| Formula | Symmetry | Method | Volume [Å³ per atom] | lab value |
|---|---|---|---|---|
| monoclinic Nb2O3(CO3)2 | No. 12 | r²SCAN | 13.7 | - |
| tetragonal VMo7Ge4Si12 | No. 123 | r²SCAN | 13.7 | - |
| tetragonal Pb2Sn7Te10 | No. 123 | r²SCAN+rVV10 | 32.9 | - |
| orthorhombic Al2Si34C35O | No. 42 | r²SCAN | 10.4 | - |
| orthorhombic Na2Bi | No. 71 | r²SCAN+rVV10 | 29.3 | - |
| Pt2Nb14N13 | R-3m | r²SCAN | 11.4 | - |
| tetragonal SiC3 | No. 122 | r²SCAN | 7.9 | - |
| tetragonal LaCoGa | No. 129 | r²SCAN | 21.7 | - |
| monoclinic Lu2ScAlO6 | No. 14 | HSE06 | 10.9 | - |
| monoclinic CdIn2O2Br4 | No. 14 | r²SCAN+rVV10 | 24.6 | - |
| cubic La4C9 | No. 220 | r²SCAN+rVV10 | 15.6 | - |
| AgMg23Cd7GaO32 | Cm | r²SCANh | 12.7 | - |
| Sc2ZrWReOs3 | Pmm2 | r²SCAN | 16.3 | - |
| monoclinic YHf15Ge16 | No. 8 | r²SCAN | 18.4 | - |
| LaYTeO6 | P212121 | r²SCAN | 14.0 | - |
| trigonal CsAlWSi2N5 | No. 143 | r²SCAN+rVV10 | 18.1 | - |
| triclinic MoSi7Se8S7Cl | No. 1 | r²SCAN+rVV10 | 24.5 | - |
| Ag3TeBr | P213 | r²SCAN+rVV10 | 26.2 | - |
| Ti3Re4Si | Im-3m | r²SCAN | 14.4 | - |
| rhombohedral Ca2Sc2O5 | No. 166 | r²SCAN+rVV10 | 12.4 | - |
| orthorhombic LaIr5 | No. 74 | r²SCAN | 17.8 | LaIr5 (P6/mmm): volume 17.63 Å³/atom (diffraction) |
| Sc3Co4Al8 | Fm-3m | r²SCAN | 14.5 | - |
| Ir8Pd3Hg3CdGa3Al6 | P4mm | r²SCAN | 15.5 | - |
| triclinic CuV2O5 | No. 2 | r²SCAN+U | 11.4 | - |